When Ga26SnN27 [Fm-3m] is calculated with r2SCANh, the average volume per atom is 9.5 A^3/atom.
When ErAgPb [P-62m] is calculated with r²SCAN, the average volume per atom is 24.0 A^3/atom.
When Na2Sn2Ge2O7 [P-3] is calculated with r²SCAN, the average volume per atom is 15.0 A^3/atom.
When Zr2ZnGa2 [P4/mbm] is calculated with r²SCAN, the average volume per atom is 18.1 A^3/atom.
When pilsenite (Bi4Te3) is calculated with vdW-DF-cx, the average volume per atom is 33.8 A^3/atom. When it is measured, the volume is 34.22 Å³/atom (diffraction).
When LiAuGa [P6_3/mmc] is calculated with r²SCAN, the average volume per atom is 16.1 A^3/atom.
When Ag8Cd4Si4Te7Se8S [P1] is calculated with r2SCAN+rVV10, the average volume per atom is 27.3 A^3/atom.
When TiAl3-type HfGa3 is calculated with r²SCAN, the average volume per atom is 16.8 A^3/atom. In the lab, it shows a volume of 17.01 Å³/atom (diffraction).
When ScMgGa2 [Amm2] is calculated with r²SCAN, the average volume per atom is 19.7 A^3/atom.
We ran r²SCAN on Li2PbO3 [C2/c] and found that its average volume per atom is 10.7 A^3/atom.
When Sr7CaTa16O48 [Cm] is calculated with r2SCANh, the average volume per atom is 13.0 A^3/atom.
When rubidium hexachloroantimonate(V) (RbSbCl6) [C2/c] is calculated with r2SCAN+rVV10, the average volume per atom is 27.4 A^3/atom.
When BaRu2B2 [I4/mmm] is calculated with r²SCAN, the average volume per atom is 18.1 A^3/atom.
When rubidium germanium triiodide (RbGeI3) [Pm-3m] is calculated with r2SCAN+rVV10, the average volume per atom is 40.0 A^3/atom. Experimentally, RbGeI3 (Pm-3m) has a volume of 43.07 Å³/atom (diffraction).
We ran r²SCAN on GaAsO2 [P6_3/mmc] and found that its average volume per atom is 12.0 A^3/atom.
When TaCr11Si24 [F222] is calculated with r2SCANh, the average volume per atom is 11.7 A^3/atom.
When Mg2Ga2O5 [R3m] is calculated with r²SCAN, the average volume per atom is 10.9 A^3/atom.
When Ni16Ti7RuO32 [P-43m] is calculated with HSE06, the average volume per atom is 10.3 A^3/atom.
When Cu6AlGe [Pmm2] is calculated with r²SCAN, the average volume per atom is 12.2 A^3/atom.
We ran r2SCAN+rVV10 on trimagnesium diborate (Mg3(BO3)2) [Pnnm] and found that its average volume per atom is 9.2 A^3/atom. As measured, it has a volume of 9.29 Å³/atom (diffraction).
When barium indium niobate (Ba2InNbO6) [Fm-3m] is calculated with HSE06, the average volume per atom is 14.2 A^3/atom.
When Mn5Co [Cmmm] is calculated with r²SCAN, the average volume per atom is 13.6 A^3/atom.
We ran r²SCAN on Mg2RuGa [Fm-3m] and found that its average volume per atom is 15.7 A^3/atom.
When stannite CuZn2GaSe4 [I-42m] is calculated with r²SCAN, the average volume per atom is 22.3 A^3/atom.
We ran r²SCAN on Cu2CdO4 [I4_1/a] and found that its average volume per atom is 10.7 A^3/atom.
We ran r²SCAN on CuBe2GaTe4 [I-42m] and found that its average volume per atom is 24.9 A^3/atom.
We ran r²SCAN on BaLuCuS3 [Cmcm] and found that its average volume per atom is 22.6 A^3/atom.
We ran r²SCAN on Ba2AgScO4 [P4/mmm] and found that its average volume per atom is 17.9 A^3/atom.
We ran r²SCAN on TbY2Ni [Pnma] and found that its average volume per atom is 26.5 A^3/atom.
We ran r2SCAN+rVV10 on La5RuTe4 [I4/m] and found that its average volume per atom is 32.9 A^3/atom.
When La3AuSi3 [C2/m] is calculated with r²SCAN, the average volume per atom is 24.9 A^3/atom.
When NbTeSe [P2_1/m] is calculated with r2SCAN+D4, the average volume per atom is 24.6 A^3/atom.